Calculated properties

When Si substituting for Al (site 1 of 2) in InAl2GaO6 (R3) (12.5% Si) is calculated with PBE, the cell parameter a is 5.085 Å, the c-axis length is 13.42 Å, the avg. dopant–NN distance (6 neighbors) is 1.855 Å and the change in cell volume per atom is 0.208 %. When MgMn6Ga3As3 (P-6m2, no. 187) is calculated with PBE, the cell parameter a is 5.123 Å, the c-axis length is 8.291 Å, the density is 6.942 g/cc, the mean NN distance is 2.562 Å and the mean bond length at the Ga site for 6-fold coordination is 2.553 Å. We ran PBE on wurtzite SiGe (P63mc) and found that its cell parameter a is 3.953 Å, its c-axis length is 6.524 Å, its density is 3.789 g/cc, its mean NN distance is 2.425 Å and its shortest distance between non-H atoms is 2.425 Å. We ran PBEsol on Te replacing As (next to 6 Na and 3 Sr) in NaSrAs (P-62m, no. 189) (1 out of 9) and found that its cell parameter a is 7.842 Å, its c-axis length is 4.596 Å, its avg. dopant–NN distance (9 neighbors) is 3.188 Å and its change in cell volume per atom is 2.566 %. We ran PBE on Sn replacing As in KCu4As2 (R-3m, no. 166) (1 out of 8) and found that its cell parameter a is 4.150 Å, its c-axis length is 26.61 Å, its avg. dopant–NN distance (7 neighbors) is 2.742 Å and its change in cell volume per atom is 2.274 %. When PtCuAl4 (Cmme, no. 67) is calculated with PBEsol, the cell parameter a is 5.124 Å, the b is 8.509 Å, the c-axis length is 8.495 Å, the density is 6.574 g/cc, the mean NN distance is 2.580 Å and the closest atom–atom distance is 2.562 Å. We ran r2SCAN on SnTe2 (tin ditelluride) (I4_1/amd, no. 141) and found that its cell parameter a is 8.299 Å and its c-axis length is 11.74 Å. We ran PBE+D3(BJ) on Sn substituting for Bi (5-fold site) in beta-BiI (C2/m) (1 in 12) and found that its cell parameter a is 14.52 Å, its b is 4.361 Å, its c-axis length is 10.54 Å, its avg. dopant–NN distance (5 neighbors) is 3.131 Å and its change in cell volume per atom is -1.078 %. We ran PBEsol on S replacing Sb (next to 3 Ga and 1 In) in InGaAsSb (Pm, no. 6) (S doping level: 12.5%) and found that its cell parameter a is 6.077 Å, its b is 4.288 Å, its c-axis length is 8.607 Å, its avg. dopant–NN distance (4 neighbors) is 2.549 Å and its change in cell volume per atom is -1.118 %. When Y replacing Hf (site 1 of 2) in D024 HfPt3 (P6_3/mmc, no. 194) (1 out of 8) is calculated with r2SCAN, the cell parameter a is 5.683 Å, the c-axis length is 9.276 Å, the avg. dopant–NN distance (12 neighbors) is 2.872 Å and the change in cell volume per atom is 0.787 %. When As substituting for S in WMoS2Se2 (P-6m2) (1 in 8) is calculated with PBE+D3(BJ), the cell parameter a is 3.229 Å, the c-axis length is 12.30 Å, the avg. dopant–NN distance (3 neighbors) is 2.544 Å and the change in cell volume per atom is -0.180 %. When Sn replacing Ga (next to 3 As and 1 Sb) in In2Ga2As3Sb (R3m, no. 160) (Sn doping level: 25%) is calculated with PBE, the cell parameter a is 4.379 Å, the c-axis length is 42.71 Å, the avg. dopant–NN distance (4 neighbors) is 2.767 Å and the change in cell volume per atom is 4.481 %. When SnGe (P-3m1, no. 164) is calculated with r2SCAN, the cell parameter a is 4.306 Å and the c-axis length is 7.223 Å. We ran PBE on L12 HfRh3 and found that its cell parameter a is 3.944 Å, its density is 13.19 g/cc, its mean NN distance is 2.789 Å and its closest atom–atom distance is 2.789 Å. In experiments on it, a = 3.911 Å (Cu3Au type). When CaAg (Cmcm, no. 63) is calculated with r2SCAN, the cell parameter a is 4.119 Å, the b is 11.26 Å, the c-axis length is 4.640 Å, the density is 4.566 g/cc, the mean NN distance is 3.009 Å and the closest atom–atom distance is 2.843 Å. Measurements on CaAg (Cmcm) find a = 4.08, b = 11.48, c = 4.65 Å (diffraction, on the paper's own axes). When SnSi5C6 (Cm, no. 8) is calculated with PBE, the cell parameter a is 5.510 Å, the b is 9.551 Å and the c-axis length is 5.505 Å. When Si replacing B in AlBAs2 (P-4m2, no. 115) (Si doping level: 12.5%) is calculated with PBE, the cell parameter a is 3.740 Å, the c-axis length is 5.446 Å, the avg. dopant–NN distance (4 neighbors) is 2.441 Å and the change in cell volume per atom is 2.753 %. We ran PBE on CdPtF6 (R-3) and found that its cell parameter a is 5.300 Å and its c-axis length is 14.64 Å. In experiments on it, a = 5.116 Å (single crystal, X-ray diffraction). When ReW2O9 (P-3m1, no. 164) is calculated with r2SCAN, the cell parameter a is 5.364 Å, the c-axis length is 6.571 Å, the density is 7.077 g/cc, the mean NN distance is 1.885 Å and the mean bond length at the W site for 6-fold coordination is 1.906 Å. We ran PBEsol on InGaSb2 (P3m1) and found that its cell parameter a is 4.443 Å, its c-axis length is 7.339 Å, its density is 5.667 g/cc, its mean NN distance is 2.694 Å and its closest atom–atom distance is 2.655 Å. We ran PBE on C substituting for N (site 4 of 4) in MgZnSi2N4 (P21) (12.5% C) and found that its cell parameter a is 5.301 Å, its b is 5.142 Å, its c-axis length is 6.418 Å, its avg. dopant–NN distance (2 neighbors) is 1.825 Å and its change in cell volume per atom is 2.171 %. We ran PBEsol on SnCd2Se2Te (P3m1) and found that its cell parameter a is 4.139 Å, its c-axis length is 10.07 Å, its density is 6.994 g/cc, its mean NN distance is 2.877 Å and its closest atom–atom distance is 2.827 Å. We ran PBEsol on K3Au3Sb2 (R-3m) and found that its cell parameter a is 6.139 Å and its c-axis length is 21.57 Å. Experiment gives K3Au3Sb2 (R-3m) a = 6.198, c = 21.52 Å (diffraction). We ran PBE on P replacing O (site 3 of 3) in Mg3ZnO4 (P4/mmm, no. 123) (doped at 1 in 16, biaxially strained by +1.6% in the (001) plane) and found that its cell parameter a is 4.341 Å, its c-axis length is 4.339 Å, its avg. dopant–NN distance (6 neighbors) is 2.333 Å and its change in cell volume per atom is 2.698 %. We ran PBE on CdCr2S4 (cadmium chromium sulfide) (I4_1/amd, no. 141) and found that its cell parameter a is 7.295 Å and its c-axis length is 10.31 Å. When Sb substituting for Se in MgHgSe2 (P-4m2) (1 in 16) is calculated with PBE, the cell parameter a is 4.375 Å, the c-axis length is 6.095 Å, the avg. dopant–NN distance (4 neighbors) is 2.770 Å and the change in cell volume per atom is 1.430 %. When LaIrNiAs2 (Cmme, no. 67) is calculated with PBE, the cell parameter a is 6.156 Å, the b is 6.162 Å and the c-axis length is 9.728 Å. We ran PBEsol on FeB-type YNi (Pnma, no. 62) and found that its cell parameter a is 7.028 Å, its b is 4.078 Å, its c-axis length is 5.398 Å, its density is 6.337 g/cc, its mean NN distance is 2.659 Å and its closest atom–atom distance is 2.485 Å. As measured, YNi (Pnma) has a = 7.12 Å (single crystal, single-crystal rotation and Weissenberg X-ray photographs, on the paper's own axes). When V substituting for Ti (site 1 of 2) in HfZrTi2O8 (Pmm2) (1 in 4) is calculated with PBE, the cell parameter a is 3.880 Å, the b is 3.935 Å, the c-axis length is 10.21 Å, the avg. dopant–NN distance (6 neighbors) is 1.963 Å and the change in cell volume per atom is -0.530 %. We ran PBE+D3(BJ) on W4S7Se (P3m1) and found that its cell parameter a is 3.169 Å and its c-axis length is 24.42 Å. We ran PBEsol on chalcopyrite magnesium silicon nitride and found that its cell parameter a is 4.611 Å, its c-axis length is 7.995 Å, its density is 3.142 g/cc, its mean NN distance is 1.840 Å and its closest atom–atom distance is 1.754 Å. In the lab, MgSiN2 (Pna21) shows a density of 3140 kg/m³ (ceramic, 300 K). We ran r2SCAN on P replacing N (next to 2 Ti and 4 Zr) in Ti2ZrCN2 (I4mm, no. 107) (1 out of 10) and found that its cell parameter a is 3.165 Å, its c-axis length is 13.41 Å, its avg. dopant–NN distance (6 neighbors) is 2.380 Å and its change in cell volume per atom is 4.219 %.